{"formula": "CrTiN₂", "sg": "R-3m, rhombohedral", "xc": "r2SCAN, quasi-harmonic to first order", "r2SCAN-calculated average linear thermal expansivity at T = 300 K [10⁻⁶/K]": 6.4, "linear thermal expansivity α averaged from 300 K to 1000 K using the r2SCAN meta-GGA [10⁻⁶/K]": 8.1, "mode-averaged Grüneisen parameter at 300 K calculated with the r²SCAN functional": 1.55, "thermal pressure coefficient αK_T at 300 K calculated with r²SCAN [MPa/K]": 5.20}
{"formula": "tantalum oxynitride (TaON)", "sg": "C2/m, monoclinic", "xc": "r2SCAN, quasi-harmonic to first order", "r2SCAN-calculated average linear thermal expansivity at T = 300 K [10⁻⁶/K]": 1.9, "linear thermal expansivity α averaged from 300 K to 1000 K using the r2SCAN meta-GGA [10⁻⁶/K]": 2.9, "mode-averaged Grüneisen parameter at 300 K calculated with the r²SCAN functional": 0.60, "thermal pressure coefficient αK_T at 300 K calculated with r²SCAN [MPa/K]": 1.37}
{"formula": "calcite LuBO3", "sg": "R-3c", "lab value": "linear thermal expansion coefficient 11.69 10⁻⁶/K (along c, 293 K, high-temperature powder XRD)", "xc": "r2SCAN, quasi-harmonic to first order", "r2SCAN-calculated average linear thermal expansivity at T = 300 K [10⁻⁶/K]": 3.5, "linear thermal expansivity α averaged from 300 K to 1000 K using the r2SCAN meta-GGA [10⁻⁶/K]": 4.6, "mode-averaged Grüneisen parameter at 300 K calculated with the r²SCAN functional": 0.66, "thermal pressure coefficient αK_T at 300 K calculated with r²SCAN [MPa/K]": 1.58}
{"formula": "Cu3Au-type Ni₃Sn", "xc": "r2SCAN, quasi-harmonic to first order", "r2SCAN-calculated average linear thermal expansivity at T = 300 K [10⁻⁶/K]": 12.0, "linear thermal expansivity α averaged from 300 K to 1000 K using the r2SCAN meta-GGA [10⁻⁶/K]": 12.7, "mode-averaged Grüneisen parameter at 300 K calculated with the r²SCAN functional": 2.10, "thermal pressure coefficient αK_T at 300 K calculated with r²SCAN [MPa/K]": 6.58}
{"formula": "Mg3IrO6", "sg": "R-3", "xc": "r2SCAN, quasi-harmonic to first order", "r2SCAN-calculated average linear thermal expansivity at T = 300 K [10⁻⁶/K]": 9.2, "linear thermal expansivity α averaged from 300 K to 1000 K using the r2SCAN meta-GGA [10⁻⁶/K]": 11.1, "mode-averaged Grüneisen parameter at 300 K calculated with the r²SCAN functional": 1.35, "thermal pressure coefficient αK_T at 300 K calculated with r²SCAN [MPa/K]": 3.85}
{"formula": "ZnBeO₂", "sg": "I-42d, tetragonal", "xc": "r2SCAN, quasi-harmonic to first order", "r2SCAN-calculated average linear thermal expansivity at T = 300 K [10⁻⁶/K]": 5.4, "linear thermal expansivity α averaged from 300 K to 1000 K using the r2SCAN meta-GGA [10⁻⁶/K]": 7.8, "mode-averaged Grüneisen parameter at 300 K calculated with the r²SCAN functional": 0.92, "thermal pressure coefficient αK_T at 300 K calculated with r²SCAN [MPa/K]": 2.82}
{"formula": "sapphire (alumina)", "lab value": "linear thermal expansion coefficient 6.5 10⁻⁶/K (sapphire, single crystal), Grüneisen parameter 1.32 (α)", "xc": "r2SCAN, quasi-harmonic to first order", "r2SCAN-calculated average linear thermal expansivity at T = 300 K [10⁻⁶/K]": 5.6, "linear thermal expansivity α averaged from 300 K to 1000 K using the r2SCAN meta-GGA [10⁻⁶/K]": 7.7, "mode-averaged Grüneisen parameter at 300 K calculated with the r²SCAN functional": 1.36, "thermal pressure coefficient αK_T at 300 K calculated with r²SCAN [MPa/K]": 4.18}
{"formula": "LaAlTeO6", "sg": "P-6c2", "xc": "r2SCAN, quasi-harmonic to first order", "r2SCAN-calculated average linear thermal expansivity at T = 300 K [10⁻⁶/K]": 4.5, "linear thermal expansivity α averaged from 300 K to 1000 K using the r2SCAN meta-GGA [10⁻⁶/K]": 5.8, "mode-averaged Grüneisen parameter at 300 K calculated with the r²SCAN functional": 0.85, "thermal pressure coefficient αK_T at 300 K calculated with r²SCAN [MPa/K]": 1.95}
{"formula": "InAlN₂", "sg": "Pna2₁, orthorhombic", "xc": "r2SCAN+rVV10, quasi-harmonic to first order", "r2SCAN-calculated average linear thermal expansivity at T = 300 K [10⁻⁶/K]": 3.5, "linear thermal expansivity α averaged from 300 K to 1000 K using the r2SCAN meta-GGA [10⁻⁶/K]": 5.1, "mode-averaged Grüneisen parameter at 300 K calculated with the r²SCAN functional": 0.81, "thermal pressure coefficient αK_T at 300 K calculated with r²SCAN [MPa/K]": 1.82}
{"formula": "AgZn₃", "sg": "Pnma, orthorhombic", "xc": "r2SCAN, quasi-harmonic to first order", "r2SCAN-calculated average linear thermal expansivity at T = 300 K [10⁻⁶/K]": 23.7, "mode-averaged Grüneisen parameter at 300 K calculated with the r²SCAN functional": 2.52, "thermal pressure coefficient αK_T at 300 K calculated with r²SCAN [MPa/K]": 6.80}
{"formula": "ScSbO4", "sg": "P21/c", "xc": "r2SCAN, quasi-harmonic to first order", "r2SCAN-calculated average linear thermal expansivity at T = 300 K [10⁻⁶/K]": 3.9, "linear thermal expansivity α averaged from 300 K to 1000 K using the r2SCAN meta-GGA [10⁻⁶/K]": 5.3, "mode-averaged Grüneisen parameter at 300 K calculated with the r²SCAN functional": 0.85, "thermal pressure coefficient αK_T at 300 K calculated with r²SCAN [MPa/K]": 2.19}
{"formula": "lanthanum borogermanate (LaGeBO₅)", "sg": "P3₁, trigonal", "xc": "r2SCAN, quasi-harmonic to first order", "r2SCAN-calculated average linear thermal expansivity at T = 300 K [10⁻⁶/K]": 4.2, "linear thermal expansivity α averaged from 300 K to 1000 K using the r2SCAN meta-GGA [10⁻⁶/K]": 5.5, "mode-averaged Grüneisen parameter at 300 K calculated with the r²SCAN functional": 0.78, "thermal pressure coefficient αK_T at 300 K calculated with r²SCAN [MPa/K]": 1.77}
{"formula": "BeGaBO4", "sg": "R3", "xc": "r2SCAN, quasi-harmonic to first order", "r2SCAN-calculated average linear thermal expansivity at T = 300 K [10⁻⁶/K]": 2.5, "linear thermal expansivity α averaged from 300 K to 1000 K using the r2SCAN meta-GGA [10⁻⁶/K]": 4.8, "mode-averaged Grüneisen parameter at 300 K calculated with the r²SCAN functional": 0.55, "thermal pressure coefficient αK_T at 300 K calculated with r²SCAN [MPa/K]": 1.46}
{"formula": "CaIr6Si4", "sg": "P-6m2", "xc": "r2SCAN, quasi-harmonic to first order", "r2SCAN-calculated average linear thermal expansivity at T = 300 K [10⁻⁶/K]": 6.9, "linear thermal expansivity α averaged from 300 K to 1000 K using the r2SCAN meta-GGA [10⁻⁶/K]": 7.5, "mode-averaged Grüneisen parameter at 300 K calculated with the r²SCAN functional": 1.98, "thermal pressure coefficient αK_T at 300 K calculated with r²SCAN [MPa/K]": 5.05}
{"formula": "zinc-blende manganese selenide", "sg": "F-43m, cubic", "xc": "r2SCAN, quasi-harmonic to first order", "r2SCAN-calculated average linear thermal expansivity at T = 300 K [10⁻⁶/K]": 3.1, "linear thermal expansivity α averaged from 300 K to 1000 K using the r2SCAN meta-GGA [10⁻⁶/K]": 3.6, "mode-averaged Grüneisen parameter at 300 K calculated with the r²SCAN functional": 0.30, "thermal pressure coefficient αK_T at 300 K calculated with r²SCAN [MPa/K]": 0.47}
{"formula": "Al₁₆SiAs₁₅", "sg": "I-43m, cubic", "xc": "r2SCAN, quasi-harmonic to first order", "r2SCAN-calculated average linear thermal expansivity at T = 300 K [10⁻⁶/K]": 4.5, "linear thermal expansivity α averaged from 300 K to 1000 K using the r2SCAN meta-GGA [10⁻⁶/K]": 5.3, "mode-averaged Grüneisen parameter at 300 K calculated with the r²SCAN functional": 0.62, "thermal pressure coefficient αK_T at 300 K calculated with r²SCAN [MPa/K]": 0.99}
{"formula": "CrTiO₂N", "sg": "Cc, monoclinic", "xc": "r2SCAN, quasi-harmonic to first order", "r2SCAN-calculated average linear thermal expansivity at T = 300 K [10⁻⁶/K]": 5.3, "linear thermal expansivity α averaged from 300 K to 1000 K using the r2SCAN meta-GGA [10⁻⁶/K]": 6.7, "mode-averaged Grüneisen parameter at 300 K calculated with the r²SCAN functional": 1.17, "thermal pressure coefficient αK_T at 300 K calculated with r²SCAN [MPa/K]": 3.50}
{"formula": "Hf2NbAl", "sg": "Cmcm", "xc": "r2SCAN, quasi-harmonic to first order", "r2SCAN-calculated average linear thermal expansivity at T = 300 K [10⁻⁶/K]": 7.7, "linear thermal expansivity α averaged from 300 K to 1000 K using the r2SCAN meta-GGA [10⁻⁶/K]": 8.2, "mode-averaged Grüneisen parameter at 300 K calculated with the r²SCAN functional": 1.40, "thermal pressure coefficient αK_T at 300 K calculated with r²SCAN [MPa/K]": 2.89}
{"formula": "Ru₇B₃", "sg": "P6₃mc, hexagonal", "xc": "r2SCAN, quasi-harmonic to first order", "r2SCAN-calculated average linear thermal expansivity at T = 300 K [10⁻⁶/K]": 6.3, "linear thermal expansivity α averaged from 300 K to 1000 K using the r2SCAN meta-GGA [10⁻⁶/K]": 7.1, "mode-averaged Grüneisen parameter at 300 K calculated with the r²SCAN functional": 1.84, "thermal pressure coefficient αK_T at 300 K calculated with r²SCAN [MPa/K]": 5.83}
{"formula": "Sc₉Al₃O₂", "sg": "P-3m1, trigonal", "xc": "r2SCAN, quasi-harmonic to first order", "r2SCAN-calculated average linear thermal expansivity at T = 300 K [10⁻⁶/K]": 10.5, "linear thermal expansivity α averaged from 300 K to 1000 K using the r2SCAN meta-GGA [10⁻⁶/K]": 11.6, "mode-averaged Grüneisen parameter at 300 K calculated with the r²SCAN functional": 1.37, "thermal pressure coefficient αK_T at 300 K calculated with r²SCAN [MPa/K]": 2.82}
{"formula": "ScCoC₂", "sg": "P4/nmm, tetragonal", "xc": "r2SCAN, quasi-harmonic to first order", "r2SCAN-calculated average linear thermal expansivity at T = 300 K [10⁻⁶/K]": 7.3, "linear thermal expansivity α averaged from 300 K to 1000 K using the r2SCAN meta-GGA [10⁻⁶/K]": 8.8, "mode-averaged Grüneisen parameter at 300 K calculated with the r²SCAN functional": 1.53, "thermal pressure coefficient αK_T at 300 K calculated with r²SCAN [MPa/K]": 4.58}
{"formula": "hafnium oxide (HfO₂)", "sg": "Pbcn, orthorhombic", "lab value": "HfO2 (phase not stated): linear thermal expansion coefficient 5.8 10⁻⁶/K (293 to 1273 K)", "xc": "r2SCAN, quasi-harmonic to first order", "r2SCAN-calculated average linear thermal expansivity at T = 300 K [10⁻⁶/K]": 2.5, "linear thermal expansivity α averaged from 300 K to 1000 K using the r2SCAN meta-GGA [10⁻⁶/K]": 3.6, "mode-averaged Grüneisen parameter at 300 K calculated with the r²SCAN functional": 0.55, "thermal pressure coefficient αK_T at 300 K calculated with r²SCAN [MPa/K]": 1.43}
{"formula": "BaMg₂Si₂O₇", "sg": "C2/c, monoclinic", "xc": "r2SCAN, quasi-harmonic to first order", "r2SCAN-calculated average linear thermal expansivity at T = 300 K [10⁻⁶/K]": 11.1, "linear thermal expansivity α averaged from 300 K to 1000 K using the r2SCAN meta-GGA [10⁻⁶/K]": 12.6, "mode-averaged Grüneisen parameter at 300 K calculated with the r²SCAN functional": 1.00, "thermal pressure coefficient αK_T at 300 K calculated with r²SCAN [MPa/K]": 2.14, "r2SCAN a-axis CTE at 300 K [10⁻⁶/K]": 12.9, "linear thermal expansion coefficient along the b axis at 300 K (r2SCAN) [10⁻⁶/K]": 13.8}
{"formula": "BaSrF₄", "sg": "I4₁/amd, tetragonal", "xc": "r2SCAN, quasi-harmonic to first order", "r2SCAN-calculated average linear thermal expansivity at T = 300 K [10⁻⁶/K]": 18.6, "mode-averaged Grüneisen parameter at 300 K calculated with the r²SCAN functional": 1.71, "thermal pressure coefficient αK_T at 300 K calculated with r²SCAN [MPa/K]": 3.60}
{"formula": "MgNiO₂", "sg": "R-3m, rhombohedral", "xc": "r2SCAN, quasi-harmonic to first order", "r2SCAN-calculated average linear thermal expansivity at T = 300 K [10⁻⁶/K]": 10.0, "linear thermal expansivity α averaged from 300 K to 1000 K using the r2SCAN meta-GGA [10⁻⁶/K]": 11.9, "mode-averaged Grüneisen parameter at 300 K calculated with the r²SCAN functional": 1.58, "thermal pressure coefficient αK_T at 300 K calculated with r²SCAN [MPa/K]": 5.51}
{"formula": "Cu2Ag6Zn3Si2", "sg": "I-43m", "xc": "r2SCAN, quasi-harmonic to first order", "r2SCAN-calculated average linear thermal expansivity at T = 300 K [10⁻⁶/K]": 20.7, "mode-averaged Grüneisen parameter at 300 K calculated with the r²SCAN functional": 2.52, "thermal pressure coefficient αK_T at 300 K calculated with r²SCAN [MPa/K]": 6.60}
{"formula": "MgCu3", "sg": "P63/mmc", "xc": "r2SCAN, quasi-harmonic to first order", "r2SCAN-calculated average linear thermal expansivity at T = 300 K [10⁻⁶/K]": 18.3, "mode-averaged Grüneisen parameter at 300 K calculated with the r²SCAN functional": 1.90, "thermal pressure coefficient αK_T at 300 K calculated with r²SCAN [MPa/K]": 5.69}
{"formula": "magnesium silicon arsenide (MgSiAs₂)", "sg": "Pna2₁, orthorhombic", "xc": "r2SCAN, quasi-harmonic to first order", "r2SCAN-calculated average linear thermal expansivity at T = 300 K [10⁻⁶/K]": 5.3, "linear thermal expansivity α averaged from 300 K to 1000 K using the r2SCAN meta-GGA [10⁻⁶/K]": 6.1, "mode-averaged Grüneisen parameter at 300 K calculated with the r²SCAN functional": 0.65, "thermal pressure coefficient αK_T at 300 K calculated with r²SCAN [MPa/K]": 1.02, "r2SCAN a-axis CTE at 300 K [10⁻⁶/K]": 3.4, "linear thermal expansion coefficient along the b axis at 300 K (r2SCAN) [10⁻⁶/K]": 9.1}
{"formula": "sodium nitride (Na₃N)", "sg": "Pnma, orthorhombic", "xc": "r2SCAN, quasi-harmonic to first order", "r2SCAN-calculated average linear thermal expansivity at T = 300 K [10⁻⁶/K]": 41.7, "mode-averaged Grüneisen parameter at 300 K calculated with the r²SCAN functional": 1.09, "thermal pressure coefficient αK_T at 300 K calculated with r²SCAN [MPa/K]": 2.32}
{"formula": "Ag9Zn2Si2", "sg": "I-43m", "xc": "r2SCAN, quasi-harmonic to first order", "r2SCAN-calculated average linear thermal expansivity at T = 300 K [10⁻⁶/K]": 22.5, "mode-averaged Grüneisen parameter at 300 K calculated with the r²SCAN functional": 2.64, "thermal pressure coefficient αK_T at 300 K calculated with r²SCAN [MPa/K]": 6.45}
{"formula": "FeAlN₂", "sg": "P-4m2, tetragonal", "xc": "r2SCAN, quasi-harmonic to first order", "r2SCAN-calculated average linear thermal expansivity at T = 300 K [10⁻⁶/K]": 2.8, "linear thermal expansivity α averaged from 300 K to 1000 K using the r2SCAN meta-GGA [10⁻⁶/K]": 4.4, "mode-averaged Grüneisen parameter at 300 K calculated with the r²SCAN functional": 0.60, "thermal pressure coefficient αK_T at 300 K calculated with r²SCAN [MPa/K]": 1.57}
{"formula": "YAl(BO₃)₂", "sg": "R-3, rhombohedral", "xc": "r2SCAN, quasi-harmonic to first order", "r2SCAN-calculated average linear thermal expansivity at T = 300 K [10⁻⁶/K]": 4.5, "linear thermal expansivity α averaged from 300 K to 1000 K using the r2SCAN meta-GGA [10⁻⁶/K]": 6.0, "mode-averaged Grüneisen parameter at 300 K calculated with the r²SCAN functional": 0.90, "thermal pressure coefficient αK_T at 300 K calculated with r²SCAN [MPa/K]": 2.32}